DFT results

Within PBE, YBe2N2Cl in P-6m2 is found to have a lowest optical phonon at the zone centre (negative if imaginary) of -30.23 cm⁻¹, a mean electronic relative permittivity of 6.227 and a long-wavelength refractive index (mean over directions) of 2.495. Within SevenNet-0 (machine-learned potential), CoNi4Si10 (cobalt nickel silicide) in R-3m is found to have a lowest optical phonon at the zone centre (negative if imaginary) of 36.19 cm⁻¹. In the lab, Ga0.5Al0.5N (alloy, P63mc) shows an electronic permittivity of 4.4 (film, in the basal plane, infrared ellipsometry). ordered Ga0.5Al0.5N in P4/mmm (-3% strain along [001], no Poisson relaxation) was studied in PBE, where its lowest optical phonon at the zone centre (negative if imaginary) equals 216.0 cm⁻¹ and its mean electronic relative permittivity equals 6.413. Within MACE-MPA-0 (machine-learned potential), cubic TiBaO3 (-4.5% equibiaxial strain in (001), other strain components zero) is found to have a lowest optical phonon at the zone centre (negative if imaginary) of -171.0 cm⁻¹. A two-dimensional (2D) nanosheet of CdSe (cadmium selenide) was studied in optB88-vdW, where its lowest optical phonon at the zone centre (negative if imaginary) equals 83.14 cm⁻¹. Measurements on unstrained LaCl3 (P63/m) find a refractive index of 1.9 (at 335 nm, at emission peak wavelength). Measurements on unstrained LaCl3 (hexagonal, P63/m) find an electronic permittivity of 3.71 (single crystal, along c, IR reststrahlen reflection fit). Within PBEsol, hexagonal LaCl3 in P6_3/m (-2.4% biaxial strain parallel to (0001)) is found to have a lowest optical phonon at the zone centre (negative if imaginary) of 83.23 cm⁻¹, a mean electronic relative permittivity of 4.019, a long-wavelength refractive index (mean over directions) of 2.005 and a birefringence (extraordinary less ordinary index) of 0.082. ordered Si0.5Ge0.5 in Cm (+1.6% biaxial strain parallel to (010)) was studied in Tersoff (force field), where its lowest optical phonon at the zone centre (negative if imaginary) equals 143.3 cm⁻¹. Within PET-OMAD-S (machine-learned potential), ordered In0.5Ga0.5As0.5Sb0.5 in Pmm2 (-0.75% biaxial strain parallel to (001)) is found to have a lowest optical phonon at the zone centre (negative if imaginary) of 48.57 cm⁻¹.